Simulation summary

rhombohedral LiCuS in R3, no. 146 by HSE06 -> cell volume per atom 15.3 Å^3/atom
Sr4Bi2O in I4mm by r2SCAN+rVV10 -> cell volume per atom 31.2 Å^3/atom
cubic Cs2KAs in F-43m, no. 216 by r2SCAN -> cell volume per atom 39.7 Å^3/atom
cubic WF3 (tungsten trifluoride) in Pm-3m, no. 221 by PBE0 -> cell volume per atom 17.2 Å^3/atom
monoclinic ScWO4 in P21, no. 4 by r2SCAN+U -> cell volume per atom 11.6 Å^3/atom
tetragonal Sc2Pb in P4/nmm, no. 129 by BEEF-vdW -> cell volume per atom 25.0 Å^3/atom
triclinic Hf4Ta2O13 in P-1, no. 2 by HSE06 -> cell volume per atom 10.6 Å^3/atom
orthorhombic Cm2Mn2Ga in Immm, no. 71 by r2SCAN -> cell volume per atom 21.9 Å^3/atom
hexagonal PbTaSe2 in P-6m2, no. 187 by r2SCAN+rVV10 -> cell volume per atom 24.1 Å^3/atom [measured: volume 23.96 Å³/atom (diffraction)]
Li3Y2Ni2Sb3 in P3m1 by r2SCAN -> cell volume per atom 19.9 Å^3/atom
tetragonal K2MgCl4 in I4/mmm, no. 139 by r2SCAN+rVV10 -> cell volume per atom 26.5 Å^3/atom
tetragonal Sr4Hg3Tl in P4/mmm, no. 123 by r2SCAN -> cell volume per atom 31.8 Å^3/atom
tetragonal UCoAs2 in P4/nmm, no. 129 by PBE -> cell volume per atom 17.7 Å^3/atom [measured: volume 17.95 Å³/atom (diffraction)]
CaLaScO4 in Cmc21 by PBE -> cell volume per atom 14.4 Å^3/atom
monoclinic MoP8 in C2/m, no. 12 by r2SCAN -> cell volume per atom 18.1 Å^3/atom
YbScIr4 in F-43m by r2SCAN -> cell volume per atom 17.1 Å^3/atom
NaMnCrO4 in Pnma by r2SCAN+U -> cell volume per atom 9.7 Å^3/atom
orthorhombic Cu2SiTe3 in C2221, no. 20 by r2SCAN -> cell volume per atom 26.0 Å^3/atom
orthorhombic LiAcSiO4 in Pbcn, no. 60 by HSE06 -> cell volume per atom 12.4 Å^3/atom
CoVO4 in I41md by r2SCAN+U+rVV10 -> cell volume per atom 9.1 Å^3/atom
Ag5Fe3Al2S10 in Pm by r2SCAN+rVV10 -> cell volume per atom 20.7 Å^3/atom
CsMo3Te6 in P-1, no spin by r2SCAN+rVV10 -> cell volume per atom 32.3 Å^3/atom
cubic TlPtF3 in Pm-3m, no. 221 by r2SCAN -> cell volume per atom 16.6 Å^3/atom
trigonal MgZnBe4N4 in P-3m1, no. 164 by HSEsol -> cell volume per atom 7.5 Å^3/atom